{"compound": "ThCr2Si2-type LaCo2P2", "space_group": "I4/mmm", "system": "spins alternating (001) planes", "method": "r2SCAN", "electronic density of states near the Fermi level (within about 0.4 eV) [states/eV per atom]": 0.644, "highest spin magnetic moment among all atomic sites [μ_B]": 0.507, "expt.": "LaCo2P2 (tetragonal, I4/mmm): ordered moment = 0.4 μB (for Co)"}
{"compound": "PtRu11", "space_group": "Pmm2", "system": "-0.75% axial strain in the [100] direction", "method": "PBE", "electronic density of states near the Fermi level (within about 0.4 eV) [states/eV per atom]": 0.904, "strain energy per atom [meV atom⁻¹]": 1.189, "uniaxial stress σ (positive in tension) [GPa]": -3.561}
{"compound": "Al11Ti3W2", "space_group": "P4mm", "system": "-2.4% uniaxial deformation along [110], cell otherwise fixed", "method": "PBEsol", "electronic density of states near the Fermi level (within about 0.4 eV) [states/eV per atom]": 0.393, "strain energy per atom [meV atom⁻¹]": 8.878, "uniaxial stress σ (positive in tension) [GPa]": -7.984}
{"compound": "C6MoTa2Zr3", "space_group": "P3m1", "method": "LDA", "electronic density of states near the Fermi level (within about 0.4 eV) [states/eV per atom]": 0.309}
{"compound": "Hf3Mo3N8Nb2", "space_group": "Pm", "system": "+1.5% axial strain in the [100] direction", "method": "rVV10", "electronic density of states near the Fermi level (within about 0.4 eV) [states/eV per atom]": 0.395}
{"compound": "C2HfTa", "space_group": "Cm", "method": "PBEsol", "electronic density of states near the Fermi level (within about 0.4 eV) [states/eV per atom]": 0.260}
{"compound": "BrMn2P", "space_group": "Cm", "system": "+2% axial strain in the [100] direction", "method": "PBEsol", "electronic density of states near the Fermi level (within about 0.4 eV) [states/eV per atom]": 0.398, "highest spin magnetic moment among all atomic sites [μ_B]": 3.695}
{"compound": "Os4PdRu", "space_group": "Cmme", "system": "fixed PdRuFe4 cell", "method": "WC", "electronic density of states near the Fermi level (within about 0.4 eV) [states/eV per atom]": 1.302}
{"compound": "Zr2Fe3Ge", "space_group": "P63/mmc", "system": "+3% uniaxial strain along [0001], other dimensions held", "method": "PBE", "electronic density of states near the Fermi level (within about 0.4 eV) [states/eV per atom]": 0.636, "spin polarisation near the Fermi level [%]": -4.60, "highest spin magnetic moment among all atomic sites [μ_B]": 1.859, "strain energy per atom [meV atom⁻¹]": 10.66, "uniaxial stress σ (positive in tension) [GPa]": 7.392}
{"compound": "N3NbTa2", "space_group": "Pmc2_1", "system": "under biaxial strain of +1.5% in the (100) plane", "method": "PBE", "electronic density of states near the Fermi level (within about 0.4 eV) [states/eV per atom]": 0.127, "strain energy per atom [meV atom⁻¹]": 10.06, "average in-plane stress (tensile positive) [GPa]": 9.293}
{"compound": "Si8VW3", "space_group": "C2/m", "method": "PBEsol", "electronic density of states near the Fermi level (within about 0.4 eV) [states/eV per atom]": 0.244}
{"compound": "Mn6ScSn6", "space_group": "P6/mmm", "system": "ISPIN = 1", "method": "LDA (VWN)", "remark": "doubtful", "electronic density of states near the Fermi level (within about 0.4 eV) [states/eV per atom]": 1.649}
{"compound": "C2Pb3Sn", "space_group": "P-3m1", "method": "rSCAN", "electronic density of states near the Fermi level (within about 0.4 eV) [states/eV per atom]": 0.390}
{"compound": "MoNb2Ru9", "space_group": "P4/mmm", "method": "TPSS", "electronic density of states near the Fermi level (within about 0.4 eV) [states/eV per atom]": 1.030}
{"compound": "Ni3Si8Zr", "space_group": "C222", "method": "PBEsol", "electronic density of states near the Fermi level (within about 0.4 eV) [states/eV per atom]": 0.481}
{"compound": "Hf2N6NbTi3", "space_group": "C2/m", "system": "under biaxial strain of -1% in the (001) plane", "method": "r2SCAN", "electronic density of states near the Fermi level (within about 0.4 eV) [states/eV per atom]": 0.395, "strain energy per atom [meV atom⁻¹]": 4.432, "average in-plane stress (tensile positive) [GPa]": -6.612}